Simulation summary

paraelectric lithium niobate / PBE / a-axis lattice constant: 5.224 Å / c-axis length: 13.79 Å / ρ$_{calc}$: 4.518 g cm⁻³ / average nearest-neighbor distance ⟨d$_{NN}$⟩: 1.988 Å / minimum first-shell distance around Nb: 1.997 Å / distance from niobium to the furthest atom in its first coordination sphere: 1.997 Å; vs experimental value: a = 5.138, c = 13.499 Å (diffraction); LiNbO3 (trigonal 3m, R3c): density = 4.64 g/cm³ (single crystal)
Ge$_3$Sc$_2$Se$_3$Te$_3$ [C2/m], uniaxial [001] strain of -0.8% / PET-OMat-S (machine-learned potential) / V/N: 26.2 Å³ per atom
AlB$_3$N$_4$ [Pmm2], 1 GPa / GFN1-xTB (tight binding) (remark: doubtful) / m$_h$* (harmonic average over directions): 1.345 m_0
Pd4GeSi [Pmn21] / SevenNet-0 (machine-learned potential) / polycrystalline shear modulus in the Voigt-Reuss-Hill approximation: 20.04 GPa / isotropic Young's modulus in the Voigt–Reuss–Hill (VRH) scheme: 57.57 GPa
ilmenite-type MnGeO3 [R-3] / PBEsol (remark: doubtful) / m$_h$* (harmonic average over directions): 2.376 m_0
TiP-type ZrAs [P63/mmc] / PBEsol / E$_{form}$: -1.22 eV per atom
In$_3$GaAl$_2$N$_6$ [P3m1] / LDA (remark: doubtful: the gap is so narrow that the bands may be inverted) / electron effective mass m*: 0.10 m_0
InAlN$_2$ [P3m1] / r²SCAN / Debye temperature (elastic): 548.5 K
Hf$_2$Ta$_2$TiSe$_{10}$ [P3m1] / RPBE / average DOS within approximately ±0.4 eV of the Fermi level: 0.341 states/eV per atom
wurtzite boron phosphide / GW (G0W0 from PBE) / calculated smallest direct gap: 3.620 eV; vs experimental value: BP (F-43m): smallest direct gap = 4.25 eV (film, photo- and electroreflectance)
In4N3Cl3 [Cm], -1% biaxial strain in the (001) plane / PET-MAD-S 1.6+D3(BJ) (machine-learned potential) / strain energy E$_s$: 1.230 meV/atom / avg. in-plane stress (+ = tension): -0.964 GPa
LiAgMgTe2 [C2/m] / PBEsol / E$_{form}$: -0.33 eV per atom
CdZnSeTe [Pmm2], (100) in-plane biaxial strain of -1.6% / Stillinger-Weber (force field) / strain energy E$_s$: 4.081 meV/atom / avg. in-plane stress (+ = tension): -1.481 GPa
CdZnSi$_2$O$_6$ [R3] / PBEsol (remark: doubtful) / m$_h$* (harmonic average over directions): 1.985 m_0
TaNb$_2$V$_2$N$_5$ [R3m], 2 GPa / PBE / V/N: 9.9 Å³ per atom
Al$_2$PAs [R3m], uniaxial [0001] strain of -1.5% / PBEsol / a-axis lattice constant: 3.955 Å / c-axis length: 19.03 Å / ρ$_{calc}$: 3.091 g cm⁻³ / average nearest-neighbor distance ⟨d$_{NN}$⟩: 2.383 Å / minimum first-shell distance around As: 2.430 Å / distance from arsenic to the furthest atom in its first coordination sphere: 2.438 Å
B2 MgAu [Pm-3m] / revPBE / average DOS within approximately ±0.2 eV of the Fermi level: 0.286 states/eV per atom / Fermi velocity averaged over the Fermi surface: 12.95 10⁵ m/s
MnCoPtNi [Pmm2] / PBEsol / a-axis lattice constant: 2.642 Å / b: 3.579 Å / c-axis length: 5.186 Å / ρ$_{calc}$: 12.45 g cm⁻³ / average nearest-neighbor distance ⟨d$_{NN}$⟩: 2.474 Å / minimum first-shell distance around Ni: 2.514 Å
Ni$_3$O$_4$ spinel / PBE / average DOS within approximately ±0.4 eV of the Fermi level: 0.700 states/eV per atom
AlZnInO4 [R3m] / PET-MAD-S 1.6 (machine-learned potential) / V/N: 11.2 Å³ per atom
LaIn$_3$ [Pm$\bar{3}$m], same cell size and shape as LuIn$_3$ / PET-OMat-S (machine-learned potential) (remark: without LO-TO splitting) / highest phonon wavenumber at q = 0 (without LO–TO splitting): 166 cm-1
PbTi$_3$O$_4$H$_6$ [Fm$\bar{3}$m], 12 GPa / PBEsol / calculated smallest direct gap: 0.787 eV
AuCuSn$_8$ [C222], uniaxial [100] strain of +1% / PBEsol / V/N: 24.2 Å³ per atom
Fe$_3$Ni$_2$ [Fmmm], (001) in-plane biaxial strain of +0.5% / EAM (force field) / V/N: 11.3 Å³ per atom